Computed values

formula, symmetry, case, theory, remark, result, experimental value
ZnAl₄As₄Se, R3m, -, MACE-MPA-0 (machine-learned potential), -, elastic constant C44 29.88 GPa; Poisson's ratio (Hill average) 0.309; longitudinal speed of sound in a polycrystal 5.610 km/s; transverse speed of sound in a polycrystal 2.948 km/s; elastic Debye temperature 343.2 K, -
Cs₂MgCdP₂, P4̄m2, -, N12-SX, -, calculated band gap 1.56 eV, -
Ba₃TaS₆, C2/m, -, MACE-MPA-0 (machine-learned potential), -, bulk modulus 42 GPa, -
Fe₇Co, Pmmm, -, GGA-PBEsol, -, volume 10.9 Å³ per atom, -
HMnOF, Cmc2₁, -, GW (G₀W₀@r²SCAN), -, calculated band gap 4.54 eV, -
SrAl₂O₄, P2₁, "biaxial ε∥ = -0.5%, (100) plane", rigid-ion Morse (force field), -, "energy relative to the unstrained cell 0.204 meV/atom; mean in-plane stress, positive in tension -0.512 GPa", -
TiV₃In₂Si₂, P3m1, -, r²SCAN, -, magnetic moment 0.22 μB per atom, -
Hf₃S₅Te, P3m1, "biaxial ε∥ = +1.2%, (0001) plane", r²SCAN+D3(BJ), -, "density of states within about 0.2 eV of the Fermi level 0.187 states/eV per atom; energy relative to the unstrained cell 2.771 meV/atom; mean in-plane stress, positive in tension 1.773 GPa", -
KMgBiI₆, P312, "(0001) plane strained biaxially by +1.5%, remaining dimensions unchanged", GGA-PBEsol, -, electron effective mass 0.99 electron masses, -
Pt₇Al, Fm3̄m, at a pressure of 4 GPa, HSE, -, calculated band gap 0.00 eV, -
In2Ga2Al3As7, R3m, -, r²SCAN, -, calculated smallest direct gap 0.607 eV, -
Ag₃In₂, Fddd, -, AM05, doubtful: it includes the strain energy of another functional's geometry, formation energy 0.03 eV per atom, -
Cu2CdSnTe4, I-42m, -2.4% biaxial strain in the (110) plane, r²SCAN, -, volume 29.4 Å³ per atom, -
NbSnPtS₆, P3m1, -, rev-vdW-DF2, -, formation energy -0.69 eV per atom, -
TiPdGe, Pnma, -, r²SCAN, -, volume 15.5 Å³ per atom, "TiPdGe (P-62m): volume 15.52 Å³/atom (293 K, diffraction)"
Bi7PS12, Pm, -, HSE06+D3, -, calculated band gap 1.36 eV, -
C10H14O4Pt, P-1, at 2 GPa, HSE06+D3(BJ), -, calculated band gap 3.49 eV, -
Ti₅Pt₃Ni₂Ge₅, C2, at a pressure of 15 GPa, LDA, -, calculated band gap 0.74 eV, -
RbCO, I4/mmm, -, r²SCAN+rVV10, -, volume 18.0 Å³ per atom, -
Re₂S₂TeSe, Imm2, -, r²SCAN, -, lattice constant a 6.937 Å; lattice constant b 7.150 Å; lattice constant c 9.853 Å; density 8.741 g/cm³; mean distance to the nearest neighbour 2.457 Å, -
Rb₂HfClBr₅, I4mm, -, PET-OMAD-S (machine-learned potential), without LO-TO splitting, highest zone-center phonon 289 cm⁻¹, -
La₄GeAsSe₂, P2/m, -, HSE, -, calculated band gap 0.00 eV, -
Mn₃Si₂, R3̄m, -, SevenNet-l3i5 (machine-learned potential), -, elastic constant C44 46.24 GPa; Poisson's ratio (Hill average) 0.409; longitudinal speed of sound in a polycrystal 6.191 km/s; transverse speed of sound in a polycrystal 2.424 km/s; elastic Debye temperature 348.8 K, -
K₂Al₂S₃Te, C2, -, MGGAC, -, electron effective mass 0.37 electron masses, -